| formula | space group | system | theory | remark | result | experiment |
|---|---|---|---|---|---|---|
| Mn6GaSn | P-6m2 | - | MACE-MPA-0 (machine-learned potential) | without LO-TO splitting | highest optical phonon frequency at Γ 215 cm^-1 | - |
| monoclinic Li₂Cu₂TeO₆ | C2/m | - | DFT (PBEsol) | - | theoretical band-gap energy 0.7 eV | - |
| rhombohedral Na₃SI | R3m | - | DFT (PBEsol) | - | theoretical lowest direct bandgap 2.374 eV | - |
| trigonal MgGeN₂ | P3m1 | under +6.75% shear between [1-100] and [0001] | GW (G₀W₀@PBE) | - | theoretical lowest direct bandgap 1.230 eV | MgGeN2 (Pna21): band gap = 4.28 eV (film, optical transmittance) |
| tetragonal Hf₂Rh | I4/mcm | (100) plane strained biaxially by +1% | DFT (r2SCAN) | - | density of states within about 0.2 eV of the Fermi energy 1.039 states/eV per atom; E_strain 0.922 meV/atom; mean in-plane normal stress in the tension-positive convention 1.016 GPa | - |
| trigonal Ti₂Nb₃CrN₆ | P3m1 | - | DFT (PBE) | - | density of states within about 0.4 eV of the Fermi energy 0.422 states/eV per atom; spin polarisation near the Fermi level -2.20 %; maximum site-projected spin moment 2.115 μB | - |
| rhombohedral Al₄C₃ | - | (0001) plane strained biaxially by +3% | PW91 | - | theoretical band-gap energy 1.3 eV | unstrained Al4C3 (R-3m): band gap = 3.0 eV (approximate value) |
| GeSi11 | Cm | +3.6% biaxial strain in the (001) plane, other dimensions held | DFT (PBE) | - | orientationally averaged effective hole mass (harmonic average) 0.185 m_0; mean in-plane normal stress in the tension-positive convention 6.505 GPa | - |